DFT results

[GW (G₀W₀@PBE)] Na₂Ba₂H₃F₃ [No. 115], at 3 GPa: computed smallest direct gap = 5.871 eV
[PBEsol+D3] K₄AgAuSbAs [No. 8], (001) biaxial strain, ε = +0.75%: computed smallest direct gap = 1.156 eV
[HSEsol] wurtzite cadmium(II) oxide: computed smallest direct gap = 0.975 eV [experiment: CdO (Fm-3m): smallest direct gap 2.26 eV (polycrystal, optical, degenerate n-type, annealed at 900 C, Burstein-shifted, photocurrent spectroscopy)]
[DFT-PBEsol] In₃ScO₆ [No. 146], fixed In₃GaO₆ cell: computed smallest direct gap = 2.491 eV
[DFT-PBEsol] ordered Cs₀.₅Li₀.₅TaO₃ [No. 225]: computed smallest direct gap = 2.041 eV
[HSE06@PBE] ordered Ba₀.₅Ca₀.₅FCl [No. 166], at 4 GPa: computed smallest direct gap = 5.289 eV
[GW (G₀W₀@PBE)] ordered Ge₀.₂₅Si₀.₇₅ [No. 160]: computed smallest direct gap = 1.763 eV
[DFT-PBE] ordered Sn₀.₅Ge₀.₅Sc₂Te₄ [No. 21], +3% (001) biaxial strain, out-of-plane dimension fixed: computed smallest direct gap = 0.321 eV
[DFT-r2SCAN] YIn₄N₅ [No. 12]: computed smallest direct gap = 0.968 eV
[HSE06@PBE] Ge₄SOSeTe [No. 6]: computed smallest direct gap = 1.009 eV
[HSE06@PBE] Na3SbO3 [I-43m]: computed smallest direct gap = 4.107 eV
[HSEsol] tetragonal perovskite lead titanium oxide, uniaxial [100] strain of -1.2%: computed smallest direct gap = 3.714 eV
[DFT-PBEsol] PbSnO₃ (lead metastannate) [No. 38]: computed smallest direct gap = 1.773 eV [experiment: PbSnO3 (Fd-3m): band gap 2.8 eV (powder, UV-vis diffuse reflectance)]
[DFT-PBEsol] Pb₃Ti₂SnO₉ [No. 8], shear strain of +1.5% between the [001] and [010] directions: computed smallest direct gap = 2.560 eV
[SCAN] InAl3PAs3 [Pm], -0.8% uniaxial strain along [001]: computed smallest direct gap = 1.629 eV
[HSE06@PBE] MgCdZn2S4 [Pm], +3% biaxial strain in the (001) plane: computed smallest direct gap = 2.678 eV